{"compound": "GaScIn2N4", "space_group": "I-4m2", "method": "MACE-MPA-0 (machine-learned potential)", "volume [Å³ per atom]": 11.9}
{"compound": "cubic ZnSe", "measured": "volume 22.55 Å³/atom (diffraction)", "method": "SCAN", "volume [Å³ per atom]": 22.5}
{"compound": "D022 TaAl3", "measured": "volume 15.75 Å³/atom (293 K, diffraction)", "method": "DFT (PBE)", "volume [Å³ per atom]": 15.9}
{"compound": "TiH2", "space_group": "P42/mnm", "measured": "TiH2 (Fm-3m): volume 7.25 Å³/atom (diffraction)", "method": "rev-vdW-DF2", "volume [Å³ per atom]": 8.1}
{"compound": "TiSiC2", "space_group": "P3m1", "method": "DFT (LDA)", "volume [Å³ per atom]": 11.2}
{"compound": "zinc-blende GaP", "space_group": "F-43m", "system": "+1.2% biaxial strain in the (001) plane", "measured": "unstrained GaP (F-43m): volume 20.24 Å³/atom (diffraction)", "method": "SCAN", "volume [Å³ per atom]": 20.6}
{"compound": "half-Heusler LuPdSb", "space_group": "F-43m", "method": "PET-OMat-S (machine-learned potential)", "volume [Å³ per atom]": 23.1}
{"compound": "C", "space_group": "Fd-3m", "system": "uniaxial strain ∥ [001]: -0.8%", "measured": "unstrained C (Fd-3m): volume 5.67 Å³/atom (313 K, diffraction)", "method": "PET-OMAD-S (machine-learned potential)", "volume [Å³ per atom]": 5.6}
{"compound": "zinc-blende BP", "space_group": "F-43m", "system": "P = 10 GPa", "measured": "BP (F-43m) at ambient pressure: volume 11.77 Å³/atom (diffraction)", "method": "GFN1-xTB (tight binding)", "volume [Å³ per atom]": 11.3}
{"compound": "LaAgSb2", "space_group": "P4/nmm", "system": "at 8 GPa", "method": "DFT (PBEsol)", "volume [Å³ per atom]": 23.2}
{"compound": "O3-NaRhO2", "system": "under biaxial strain of +1% in the (0001) plane", "measured": "unstrained NaRhO2 (R-3m): volume 10.75 Å³/atom (diffraction)", "method": "PET-MAD-S 1.6 (machine-learned potential)", "volume [Å³ per atom]": 10.7}
{"compound": "B3 ZnO", "system": "under biaxial strain of +3% in the (111) plane", "measured": "unstrained ZnO (P63mc): volume 11.90 Å³/atom (293 K, diffraction)", "method": "RPBE", "volume [Å³ per atom]": 13.3}
{"compound": "ZrTaCN", "space_group": "P4/mmm", "method": "MACE-MPA-0 (machine-learned potential)", "volume [Å³ per atom]": 11.8}
{"compound": "Cd4Se3S", "space_group": "Cm", "method": "PET-OMAD-S (machine-learned potential)", "volume [Å³ per atom]": 27.3}
{"compound": "wurtzite InN", "space_group": "P63mc", "system": "at 4.5 GPa", "measured": "InN (P63mc) at ambient pressure: volume 15.39 Å³/atom (diffraction)", "method": "DFT (PBE)", "volume [Å³ per atom]": 15.9}
{"compound": "wurtzite AlN", "system": "uniaxial strain ∥ [1-100]: -3%", "measured": "unstrained AlN (P63mc): volume 10.43 Å³/atom (diffraction)", "method": "MEAM (force field)", "volume [Å³ per atom]": 10.4}